4H-SnS2: calculated and measured properties

### Band gap
| source | value | notes |
|---|---|---|
| LDA | 0.87 eV | calculated |
| B3LYP | 2.49 eV | calculated |
| r2SCAN+D3(BJ) | 1.59 eV | calculated |
| HSE06 | 1.97 eV | calculated |
| GGA-PBEsol | 0.98 eV | calculated |
| DD-r2SCANH | 2.36 eV | calculated |
| GGA-PBE | 1.03 eV | calculated |
| PBEsol+D3(BJ) | 0.76 eV | calculated |
| GW (G0W0@LDA) | 1.90 eV | calculated |
| GW (G0W0@PBE) | 1.93 eV | calculated |
| optB86b-vdW | 1.07 eV | calculated |
| LMBJ | 2.14 eV | calculated |
| r2SCAN0 | 3.02 eV | calculated |
| GW (G0W0@r2SCAN) | 2.39 eV | calculated |
| expt. | 2.22 eV | 4-layer polytype, optical absorption |

### Lattice constant a
| source | value | notes |
|---|---|---|
| HSE06+D3 | 3.648 Å | calculated |
| PBE+D3(BJ) | 3.666 Å | calculated |
| r2SCAN+rVV10 | 3.662 Å | calculated |
| rev-vdW-DF2 | 3.685 Å | calculated |
| r2SCAN+D3(BJ) | 3.658 Å | calculated |
| rVV10 | 3.74 Å | calculated |
| expt. | 3.65 Å | berndtite-4H |
| expt. | 3.645 Å | 4H |
| expt. | 3.647 Å | 4-layer polytype |

### Lattice constant c
| source | value | notes |
|---|---|---|
| rVV10 | 11.72 Å | calculated |
| r2SCAN+D3(BJ) | 11.9 Å | calculated |
| HSE06+D3 | 12.17 Å | calculated |
| PBE+D3(BJ) | 11.64 Å | calculated |
| rev-vdW-DF2 | 11.76 Å | calculated |
| r2SCAN+rVV10 | 11.94 Å | calculated |
| expt. | 11.812 Å | 4-layer polytype, X-ray diffraction |
| expt. | 11.811 Å | 4-layer polytype |